{"compound": "ordered Zn₀.₅Cd₀.₅O", "space_group": "P4/mmm", "method": "PBEsol", "density ρ [g cm⁻³]": 7.505, "mean distance to the closest neighbouring atom [Å]": 2.260, "mean interatomic distance between cadmium and its 6 nearest neighbouring atoms [Å]": 2.264, "mean interatomic distance between zinc and its 6 nearest neighbouring atoms [Å]": 2.264}
{"compound": "brucite (MgH₂O₂)", "method": "LDA", "calculated band gap [eV]": 4.35}
{"compound": "MoZr₃N₄", "space_group": "P6̄m2", "method": "r2SCAN", "bulk modulus B0 [GPa]": 273}
{"compound": "BN", "space_group": "P-6m2", "system": "+3% biaxial strain in the (0001) plane", "method": "LDA", "volume per atom [Å^3/atom]": 9.1, "experiment": "unstrained BN (F-43m): volume 5.91 Å³/atom (diffraction)"}